Simulation summary

Al5P2As2Sb (C2)
functional: GFN1-xTB (tight binding)
G_VRH: 30.86 GPa
Young's modulus E in the Hill approximation: 80.75 GPa
Poisson's ratio from the Hill-averaged bulk and shear moduli: 0.308
HV (empirical estimate): 4.660 GPa
aggregate compressional wave velocity VP: 5.614 km s⁻¹
S-wave velocity of the polycrystalline material: 2.955 km s⁻¹

Ti₃GeN₂ (No. 194)
functional: MACE-MPA-0 (machine-learned potential)
G_VRH: 128.3 GPa
Young's modulus E in the Hill approximation: 318.1 GPa
C11: 361.3 GPa
C12: 96.06 GPa
C13: 139.9 GPa
C33: 358.7 GPa

C₂Cl₄N₃As (No. 63)
functional: rVV10
G_VRH: 4.25 GPa
Young's modulus E in the Hill approximation: 11.58 GPa
Poisson's ratio from the Hill-averaged bulk and shear moduli: 0.361

Ti₅NbAl₂C₄ (No. 156)
functional: PET-OMAD-S (machine-learned potential)
G_VRH: 114.8 GPa
Young's modulus E in the Hill approximation: 276.4 GPa
C11: 317.4 GPa
C12: 85.69 GPa
C13: 80.65 GPa
C33: 272.3 GPa

Mg₃PbH₂ (No. 63)
functional: SevenNet-l3i5 (machine-learned potential)
remark: doubtful: it relaxed to a cell whose proportions differ from the given one's by over 8%
G_VRH: 13.86 GPa
Young's modulus E in the Hill approximation: 36.35 GPa
Poisson's ratio from the Hill-averaged bulk and shear moduli: 0.312
aggregate compressional wave velocity VP: 3.287 km s⁻¹
S-wave velocity of the polycrystalline material: 1.720 km s⁻¹
θD from the mean sound velocity: 224.2 K

ordered AlP₀.₂₅As₀.₇₅ (No. 38)
functional: PET-OMAD-S+D3(BJ) (machine-learned potential)
G_VRH: 37.16 GPa
Young's modulus E in the Hill approximation: 96.04 GPa
Poisson's ratio from the Hill-averaged bulk and shear moduli: 0.292
HV (empirical estimate): 5.611 GPa
aggregate compressional wave velocity VP: 6.025 km s⁻¹
S-wave velocity of the polycrystalline material: 3.264 km s⁻¹

Ni2Co3Cu3Al2 (Pm)
functional: MACE-MPA-0 (machine-learned potential)
G_VRH: 66.23 GPa
Young's modulus E in the Hill approximation: 174.1 GPa
Poisson's ratio from the Hill-averaged bulk and shear moduli: 0.314
aggregate compressional wave velocity VP: 5.701 km s⁻¹
S-wave velocity of the polycrystalline material: 2.968 km s⁻¹
θD from the mean sound velocity: 433.1 K

YZn₂AlGa (No. 17)
functional: PET-OMat-S (machine-learned potential)
G_VRH: 41.33 GPa
Young's modulus E in the Hill approximation: 105.1 GPa
highest Γ-point phonon frequency of the simulation cell: 350.9 cm^-1
energy difference ΔE with respect to the Pma2 ordered configuration: -0.045 meV atom⁻¹
Poisson's ratio from the Hill-averaged bulk and shear moduli: 0.272
aggregate compressional wave velocity VP: 4.816 km s⁻¹

Sc₂Au₄Cd₃ (No. 164)
functional: PET-MAD-S 1.6 (machine-learned potential)
G_VRH: 16.09 GPa
Young's modulus E in the Hill approximation: 45.37 GPa
C11: 136.1 GPa
C12: 72.64 GPa
C13: 55.01 GPa
C33: 121.9 GPa

GaAl₄N₂As₃ (No. 119)
functional: PET-MAD-S 1.6 (machine-learned potential)
G_VRH: 59.21 GPa
Young's modulus E in the Hill approximation: 148.7 GPa
C11: 185.2 GPa
C12: 47.17 GPa
C13: 75.84 GPa
C33: 145.4 GPa

W2RuCo2Si4 (P3m1)
functional: GGA-PBEsol
G_VRH: 89.06 GPa
Young's modulus E in the Hill approximation: 234.9 GPa
C11: 346.5 GPa
C12: 170.6 GPa
C13: 135.8 GPa

BeHg₄Se₅ (No. 82)
functional: PET-OMat-S (machine-learned potential)
G_VRH: 18.27 GPa
Young's modulus E in the Hill approximation: 48.46 GPa
C11: 65.60 GPa
C12: 33.13 GPa
C13: 39.62 GPa
C33: 62.22 GPa

TaRh₂Al₅ (No. 8)
functional: PET-OMAD-S (machine-learned potential)
G_VRH: 50.04 GPa
Young's modulus E in the Hill approximation: 134.6 GPa
Poisson's ratio from the Hill-averaged bulk and shear moduli: 0.345
aggregate compressional wave velocity VP: 5.384 km s⁻¹
S-wave velocity of the polycrystalline material: 2.618 km s⁻¹
θD from the mean sound velocity: 356.4 K

Mn₂Co₄SiGe (No. 123)
functional: SevenNet-0 (machine-learned potential)
G_VRH: 39.72 GPa
Young's modulus E in the Hill approximation: 111.5 GPa
C11: 273.8 GPa
C12: 107.3 GPa
C13: 189.4 GPa
C33: 219.0 GPa

CoPdCu4Zn6 (I4/mmm)
functional: PET-OMat-S (machine-learned potential)
G_VRH: 32.91 GPa
Young's modulus E in the Hill approximation: 90.39 GPa
C11: 186.7 GPa
C12: 57.52 GPa
C13: 115.8 GPa
C33: 120.7 GPa

MnAl₆Pb₂ (No. 189)
functional: MACE-MPA-0 (machine-learned potential)
remark: doubtful: it relaxed to a cell whose proportions differ from the given one's by over 8%
G_VRH: 11.20 GPa
Young's modulus E in the Hill approximation: 31.50 GPa
C11: 71.35 GPa
C12: 56.64 GPa
C13: 46.62 GPa
C33: 63.73 GPa

Zr₂MnIr₂CuAl₂ (No. 42)
functional: PET-OMat-S (machine-learned potential)
G_VRH: 64.54 GPa
Young's modulus E in the Hill approximation: 170.9 GPa
highest Γ-point phonon frequency of the simulation cell: 323.8 cm^-1
energy relative to the P4̄m2 ordering with 100% unlike pairs: 43.33 meV atom⁻¹
Poisson's ratio from the Hill-averaged bulk and shear moduli: 0.324
aggregate compressional wave velocity VP: 4.982 km s⁻¹

CsScZnF6 (P312)
functional: GGA-PBEsol
G_VRH: 12.89 GPa
Young's modulus E in the Hill approximation: 34.18 GPa
C11: 65.65 GPa
C12: 36.69 GPa
C13: 19.97 GPa

Al₂SbBi (No. 115)
functional: PET-OMAD-S (machine-learned potential)
G_VRH: 26.39 GPa
Young's modulus E in the Hill approximation: 66.69 GPa
C11: 88.24 GPa
C12: 19.12 GPa
C13: 34.75 GPa
C33: 69.25 GPa

PtPd₂Cu (No. 123)
functional: EAM (force field)
G_VRH: 62.29 GPa
Young's modulus E in the Hill approximation: 170.4 GPa
C11: 264.8 GPa
C12: 191.9 GPa
C13: 189.8 GPa
C33: 260.6 GPa

ZrV₂S (No. 63), lattice parameters set to ZrTi₂S values
functional: PET-OMat-S (machine-learned potential)
G_VRH: 60.74 GPa
Young's modulus E in the Hill approximation: 152.1 GPa
Poisson's ratio from the Hill-averaged bulk and shear moduli: 0.252
aggregate compressional wave velocity VP: 5.679 km s⁻¹
S-wave velocity of the polycrystalline material: 3.269 km s⁻¹
θD from the mean sound velocity: 425.0 K

Cd6S5Te (R3)
functional: PET-OMat-S (machine-learned potential)
G_VRH: 16.13 GPa
Young's modulus E in the Hill approximation: 43.62 GPa
C11: 72.14 GPa
C12: 41.31 GPa
C13: 33.44 GPa
C33: 80.43 GPa

Ba2SrCaS4 (P-1)
functional: PET-OMat-S+D3(BJ) (machine-learned potential)
G_VRH: 29.69 GPa
Young's modulus E in the Hill approximation: 74.27 GPa
highest Γ-point phonon frequency of the simulation cell: 272.1 cm^-1
energy difference ΔE with respect to the P2/m ordered configuration: 23.19 meV atom⁻¹
Poisson's ratio from the Hill-averaged bulk and shear moduli: 0.251
aggregate compressional wave velocity VP: 4.824 km s⁻¹

In₇NP₆ (No. 119)
functional: PET-MAD-S 1.6+D3(BJ) (machine-learned potential)
G_VRH: 33.45 GPa
Young's modulus E in the Hill approximation: 87.29 GPa
C11: 128.4 GPa
C12: 35.00 GPa
C13: 60.73 GPa
C33: 101.4 GPa

CrRh₂Ni₉ (No. 123)
functional: MACE-MPA-0 (machine-learned potential)
G_VRH: 94.76 GPa
Young's modulus E in the Hill approximation: 247.3 GPa
C11: 289.6 GPa
C12: 171.9 GPa
C13: 170.6 GPa
C33: 293.2 GPa

LiH3NBr (P21)
functional: MACE-MPA-0+D3(BJ) (machine-learned potential)
G_VRH: 7.35 GPa
Young's modulus E in the Hill approximation: 19.37 GPa
Poisson's ratio from the Hill-averaged bulk and shear moduli: 0.317
aggregate compressional wave velocity VP: 3.530 km s⁻¹
S-wave velocity of the polycrystalline material: 1.827 km s⁻¹
θD from the mean sound velocity: 258.6 K

Sc4CoAg3 (P4/mmm)
functional: PET-OMat-S (machine-learned potential)
G_VRH: 32.28 GPa
Young's modulus E in the Hill approximation: 86.14 GPa
C11: 118.7 GPa
C12: 64.61 GPa
C13: 75.14 GPa
C33: 111.8 GPa

BeMg₆Te₇ (No. 146)
functional: PET-OMAD-S (machine-learned potential)
G_VRH: 13.59 GPa
Young's modulus E in the Hill approximation: 36.37 GPa
C11: 58.50 GPa
C12: 28.34 GPa
C13: 25.07 GPa
C33: 63.14 GPa

LiTbNiSn (F-43m)
functional: PET-OMat-S (machine-learned potential)
G_VRH: 54.14 GPa
Young's modulus E in the Hill approximation: 133.1 GPa
C11: 148.8 GPa
C12: 48.36 GPa
C44: 56.93 GPa
Poisson's ratio from the Hill-averaged bulk and shear moduli: 0.229

ordered PtGe₀.₅Si₀.₅ (No. 26)
functional: MACE-MPA-0 (machine-learned potential)
G_VRH: 52.48 GPa
Young's modulus E in the Hill approximation: 142.5 GPa
Poisson's ratio from the Hill-averaged bulk and shear moduli: 0.357
aggregate compressional wave velocity VP: 4.303 km s⁻¹
S-wave velocity of the polycrystalline material: 2.028 km s⁻¹
θD from the mean sound velocity: 269.8 K

Zr₄C₂SO (No. 166)
functional: SevenNet-l3i5 (machine-learned potential)
G_VRH: 74.80 GPa
Young's modulus E in the Hill approximation: 199.1 GPa
C11: 310.6 GPa
C12: 147.8 GPa
C13: 144.2 GPa
C33: 275.1 GPa

Al₂Cu (No. 139)
functional: EAM (force field)
G_VRH: 71.96 GPa
Young's modulus E in the Hill approximation: 190.3 GPa
structural energy difference relative to the I4/mcm form: -19.60 meV atom⁻¹
Poisson's ratio from the Hill-averaged bulk and shear moduli: 0.322
aggregate compressional wave velocity VP: 7.523 km s⁻¹
S-wave velocity of the polycrystalline material: 3.855 km s⁻¹
experiment: Al2Cu (I4/mcm): shear modulus 41.4 GPa (4.2 K, ultrasonic pulse-echo), Poisson's ratio 0.34; Al2Cu (body-centred tetragonal, I4/mcm): Young's modulus 105 GPa